Simulation summary

| compound | space group | method | result | measured |
|---|---|---|---|---|
| Li2CaGeO4 | I-42m | HSE06 | total magnetic moment per atom 0.00 μB/atom | - |
| RbAgCl2 | Cmcm | HSE06 | total magnetic moment per atom 0.00 μB/atom | - |
| Rb3LuF6 | I4/mmm | r2SCAN+rVV10 | min. optical phonon freq. (Γ point) -131 cm-1; ω_max(Γ) with LO–TO splitting 528 cm-1 | - |
| AgScS2 | C2221 | r2SCAN+rVV10 | total magnetic moment per atom 0.00 μB/atom | - |
| Lu2Te3 | Fddd | r2SCAN, of the electrons alone, at long wavelengths | birefringence Δn 0.034; refractive index 2.931 | - |
| CsTeO2F | Cm | r2SCAN | D_calc 4.87 g/cm3; formation energy ΔEcp relative to the most competing phases 61 meV/atom; energy of cohesion 3.66 eV/atom | - |
| BaNdO(BO3) | Pm | r2SCAN | maximum thickness-shear electromechanical coupling coefficient k² 16.2 %; maximum effective transverse piezoelectric coefficient e31,f 2.19 C/m2; maximum piezoelectric energy-harvesting FOM (e31,f)²/(ε_0ε_r) 18.7 GPa | - |
| Sn(BF4)F | P-1 | r2SCAN | total magnetic moment per atom 0.00 μB/atom | - |
| SrMg3Tl | P4/nmm | PBEsol | heat of formation -0.21 eV/atom | - |
| Sc5Pt2 | Ibam | r2SCAN | heat of formation -0.87 eV/atom | - |
| PbFCl-type CaBrF | P4/nmm | vdW-DF3-opt2 | cell volume per atom 19.7 Å³ per atom | - |
| LuTe3 | Cmcm | r2SCAN+rVV10 | α_sol (flat surface) 42 %; plasmonic quality factor −ε1/ε2 at 633 nm 1.38; reflectance (633 nm) 65 %; T_vis (daylight, 10 nm thick film) 74 %; reflectance difference between polarizations at 633 nm 59 points | - |
| CaSb | P6_3/mmc | r2SCAN | cell volume per atom 32.5 Å³ per atom | - |
| KVO3·H2O | P1 | r2SCAN+rVV10 | heat of formation -1.93 eV/atom | - |
| BiCl3 | R-3 | r2SCAN+rVV10 | calculated smallest direct gap 3.57 eV | - |
| BaCd2P2 | P-3m1 | DD-RSH-CAM with spin-orbit coupling | calculated energy gap 1.52 eV | band gap 1.51 eV (extrapolated with Varshni's formula, for 0 K, by photoluminescence) |
| Na2SnF6 | Fddd | r2SCAN+rVV10 | cell volume per atom 15.3 Å³ per atom | - |
| NaCdAs | P4/nmm | r2SCAN+rVV10 | electron DOS mass 0.06 m_0; lightest principal electron mass 0.05 m_0; electron effective mass in the heaviest direction 0.10 m_0; vertical energy gap from the conduction band edge to the next band up 1.29 eV; density of states effective mass of holes mdh 1.60 m_0; effective hole mass mh* along the direction of smallest mass 0.28 m_0 | - |
| Ca2In3I7 | Immm | optB86b-vdW | total magnetic moment per atom 0.00 μB/atom | - |
| Sb2SiO5 | P2_1/c | PBEsol | optical dielectric constant 4.08; min. optical phonon freq. (Γ point) 27 cm-1; ω_max(Γ) with LO–TO splitting 1007 cm-1; mean infrared-active phonon frequency 153 cm-1 | - |
| Ba2HgAs2 | Cmc2_1 | r2SCAN+rVV10 | heat of formation -1.09 eV/atom | - |
| NaRhS2 | R3m | r2SCAN | dielectric factor 1/ε∞ − 1/ε_0 in the Fröhlich cooling rate 0.0297 | - |
| Li5GaSn2 | I-42d | r2SCAN | heat of formation -0.39 eV/atom | - |
| SrPo | Fm-3m | r2SCAN+rVV10 | heat of formation -1.76 eV/atom | - |